Computed values

AsRb$_{3}$S$_{11}$Ta$_{2}$ (Cc, No. 9); HSEsol; unit-cell parameter a 14.411 angstrom; unit-cell edge length b 13.005 angstrom; unit cell dimension c 9.590 angstrom; angle β between lattice vectors a and c 98.52 deg
BaNaO$_{9}$P$_{3}$ (P2$_{1}$2$_{1}$2$_{1}$, No. 19); BLYP; unit-cell parameter a 5.981 angstrom; unit-cell edge length b 11.391 angstrom; unit cell dimension c 12.593 angstrom; vs observed: a = 5.785, b = 11.055, c = 12.278 Å (diffraction, on the paper's own axes)
L10 FePt (P4/mmm); B3LYP; formation energy -0.46 eV per atom; vs observed: formation enthalpy = -45.9 kJ/mol, or -0.238 eV per atom (give or take 0.02)
rock-salt ClNa (Fm-3m, No. 225); MS2; isotropic modulus of rigidity 17.9 GPa; Young's modulus (isotropic average) 44.4 GPa; isotropic Poisson's ratio 0.244; elastic modulus C$_{11}$ 60.9 GPa; elastic modulus C$_{12}$ 12.9 GPa; elastic modulus C$_{13}$ 12.9 GPa; vs observed: shear modulus = 15 GPa (halite), Young's modulus = 40 GPa (rock salt), Poisson's ratio = 0.252 (halite), C11 = 48.5 GPa (rocksalt), C12 = 12.4 GPa (rock-salt, single crystal, 298 K)
anglesite (PbSO4) (Pnma); HSE06+D3 (remark: D3 may have made this false); calculated band gap 5.53 eV
Ti5Ge3 (P63/mcm); BLYP; net spin moment 0.00 Bohr magnetons per atom
B1 BaO; HSE06; elastic modulus C$_{33}$ 126 GPa; elastic modulus C$_{44}$ 37.3 GPa; elastic modulus C$_{66}$ 37.3 GPa; vs observed: C44 = 33.7 GPa (experimental value quoted from Madelung's handbook)
A15 IrTi$_{3}$ (Pm-3n, No. 223); vdW-DF3-opt2; atomic volume 15.4 Å^3/atom; vs observed: volume = 15.64 Å³/atom (diffraction)
Sr2CuO2Br2 (I4/mmm); PBEsol; atomic volume 19.5 Å^3/atom; vs observed: volume = 19.50 Å³/atom (diffraction)
AsSe$_{2}$Tl (P2$_{1}$/c, No. 14); BEEF-vdW (remark: it relaxed far from the starting structure); atomic volume 32.2 Å^3/atom; vs observed: volume = 27.29 Å³/atom (293 K, diffraction)
GaInO$_{3}$ II; HSE06; atomic volume 11.5 Å^3/atom; vs observed: volume = 11.42 Å³/atom (diffraction)
Mn$_{2}$O$_{4}$Zn (I4$_{1}$/amd, No. 141); BLYP (remark: the highest polar mode's); Γ-point TO mode frequency 558 cm^-1
KCN (Pmmn); HSE06+D3; unit-cell parameter a 4.115 angstrom; unit-cell edge length b 6.023 angstrom; unit cell dimension c 5.269 angstrom; vs observed: a = 4.192 Å (5 K, neutron powder diffraction, on the paper's own axes)
diamond cubic Si (Fd-3m); rVV10; bulk modulus 86 GPa; vs observed: bulk modulus = 98.8 GPa (diamond)
rubidium-intercalated graphite (C$_{8}$Rb); optB88-vdW; unit-cell parameter a 4.965 angstrom; unit-cell edge length b 8.600 angstrom; unit cell dimension c 22.559 angstrom; vs observed: a = 4.95, c = 22.78 Å (on the paper's own axes)
Ge$_{2}$Na$_{2}$Se$_{6}$Zn (I4/mcm, No. 140); HSE06+D3; calculated minimum direct band gap 2.33 eV
P$_{2}$Se$_{6}$Sn$_{2}$ (P2$_{1}$/c, No. 14); B3LYP (remark: it relaxed far from the starting structure); unit-cell parameter a 7.080 angstrom; unit-cell edge length b 8.421 angstrom; unit cell dimension c 12.487 angstrom; angle β between lattice vectors a and c 124.13 deg; vs observed: a = 6.808, b = 7.682, c = 11.667 Å (single crystal, 293 K, single-crystal X-ray diffraction, on the paper's own axes)
perovskite F$_{3}$MnNa; vdW-DF2; site-resolved spin magnetic moment of Mn 4.17 μ_B
layered perovskite La$_{2}$O$_{7}$Ti$_{2}$ (P2$_{1}$, No. 4); r2SCAN+rVV10; atomisation energy per atom 7.18 eV per atom
YNi2B2C (I4/mmm); r2SCAN; longitudinal acoustic velocity (v$_{L}$) 7.00 km/s; v$_{T}$ 3.63 km/s; Debye temperature θ$_{D}$ 544 K; vs observed: Debye temperature = 490 K (calorimetric, specific heat)
alpha-Al$_{2}$O$_{3}$ (R-3c, No. 167); PBEsol; longitudinal acoustic velocity (v$_{L}$) 10.6 km/s; v$_{T}$ 6.22 km/s; Debye temperature θ$_{D}$ 1002 K; vs observed: longitudinal speed of sound = 10.845 km/s (corundum, polycrystal, 298 K, ultrasonic interferometry), transverse speed of sound = 6.373 km/s (polycrystal, Lucalox), Debye temperature = 1026 K (from elastic constants, from Voigt-Reuss-Hill speeds of measured elastic constants)
Ba$_{3}$O$_{13}$V$_{4}$ (C2/c, No. 15); PBE0; unit-cell parameter a 15.834 angstrom; unit-cell edge length b 8.948 angstrom; unit cell dimension c 10.296 angstrom; angle β between lattice vectors a and c 110.18 deg; vs observed: a = 16.107, b = 8.949, c = 10.171 Å (powder XRD, on the paper's own axes)
KNb$_{3}$O$_{8}$ (Cmcm, No. 63); r2SCANh; atomic volume 15.0 Å^3/atom; vs observed: volume = 14.91 Å³/atom (diffraction)
pyrite-type RhSe2 (Pa-3); revPBE+D3; formation energy -0.46 eV per atom